Simulation summary

r2SCAN gives Ga4NAsSb2 [R3m] a calculated energy band gap of 0.00 eV. rev-vdW-DF2 gives Sn₂OF₂ [No. 12] (-2.25% uniaxial strain along [001]) a volume per atom of 18.6 Å^3/atom. When unstrained Sn2OF2 (C2/m) is measured, the volume is 18.87 Å³/atom (diffraction).